DFT results

According to CHGNet 0.3.0 (machine-learned potential), Li4Nb4SO7 in Cm, monoclinic (biaxial ε_∥ = +2.25%, (001) plane) has a volume per atom of 11 Å3/atom. At the PET-OMat-S (machine-learned potential) level, BaCaCuZn4Ge3 in P-4m2 (+1.5% biaxial strain in the (001) plane) shows a volume per atom of 21 Å3/atom. According to PET-OMAD-S (machine-learned potential), InGa4P2As3 in Imm2, orthorhombic has a bulk modulus K of 67 GPa. According to rVV10, MnCoAl2 in P4/mmm, tetragonal (using the MnCoZn2 cell parameters) has a local orbital moment on the most magnetic species of 0.025 μB. According to HSE12, Sc3Zr3VBi2 in P-62m has a DOS near E_F (about ±0.2 eV) of 0.665 states/eV per atom. According to MACE-MPA-0 (machine-learned potential), Ta3Ru2 in R-3m, rhombohedral has an enthalpy of formation of 0.2 eV per atom. As measured, MoNi3 (Pmmn) has a volume of 11.90 Å³/atom (diffraction). At the PBEsol level, MoNi3 in Pmmn, orthorhombic shows a volume per atom of 11 Å3/atom. At the HSE12 level, Rb2AsSnH in P21/m, monoclinic shows a theoretical lowest direct bandgap of 1.261 eV. According to MACE-MPA-0 (machine-learned potential), W2CoPt in Pmmm, orthorhombic has a volume per atom of 14 Å3/atom. According to LAK, Sn2SiPTe2 in P-4m2 (on the lattice of Ti2SiPTe2) has a DOS near E_F (about ±0.2 eV) of 0.400 states/eV per atom. At the HISS level, C6H10S2 in P21/c, monoclinic (biaxial ε_∥ = +1.5%, (001) plane) shows an electron band mass of 0.86 m₀. According to r²SCAN+D3(BJ), MgGeO3 in P21/m, monoclinic (+1.5% uniaxial deformation along [010]) has a m_h* (harmonic average over directions) of 3.547 m₀, a total energy per atom referenced to zero strain of 2.269 meV/atom and a uniaxial stress (tension positive) of 4.394 GPa. According to MS-B86bl, NbZn2In in P4/mmm, tetragonal has an enthalpy of formation of -0.1 eV per atom. At the PET-OMat-S (machine-learned potential) level, AuTaNbSb3 in I212121 shows a volume per atom of 21 Å3/atom. According to TPSS, Bi8Te3 in R-3m, rhombohedral has an enthalpy of formation of -0.1 eV per atom. At the rev-vdW-DF2 level, Mg2Ge3ZnO6 in Pm, monoclinic shows an optical absorption threshold at 10 per micron of 2.008 eV, an optical reflectance for 589 nm light of 25.10 %, a refractive index at a wavelength of 589 nm of 2.807, an extinction coefficient k at 589 nm of 0.706, a refractive index at a wavelength of 193 nm of 1.837 and an extinction coefficient k at 193 nm of 1.425. At the HSE06 level, CdSbO2Cl in C2/m, monoclinic shows a volume per atom of 18 Å3/atom. According to revTPSS, Ga5NP4 in Imm2 (remark: doubtful: it includes the strain energy of another functional's geometry) has an enthalpy of formation of -0.3 eV per atom. According to SevenNet-0 (machine-learned potential), Ga6As3Sb2Bi in C2/m, monoclinic has a lowest q = 0 optical phonon frequency ν_opt (minus sign if imaginary) of -25.38 1/cm. At the MS-PBEl level, Sr4PbS5 in I4/m, tetragonal (remark: doubtful: it includes the strain energy of another functional's geometry) shows an enthalpy of formation of -1.9 eV per atom. According to PBEsol, Pb4SSe2Te in I-42m, tetragonal (remark: doubtful) has an electron band mass of 0.46 m₀. At the MACE-MPA-0 (machine-learned potential) level, RuCo4Ir3 in Pmmm, orthorhombic shows a bulk modulus K of 279 GPa. At the PBEsol level, Cs2NaVI6 in P-3m1, trigonal shows a theoretical band-gap energy of 0.0 eV. At the PET-OMat-S (machine-learned potential) level, Pt2Co5Ni3 in P3m1, trigonal shows an elastic stiffness coefficient c44 of 67.88 GPa, a Poisson's ratio (Hill) of 0.307, an aggregate compressional wave velocity V_P of 5.220 km s⁻¹, a transverse elastic wave velocity in the polycrystal of 2.752 km s⁻¹ and a θ_D^el of 399.2 K.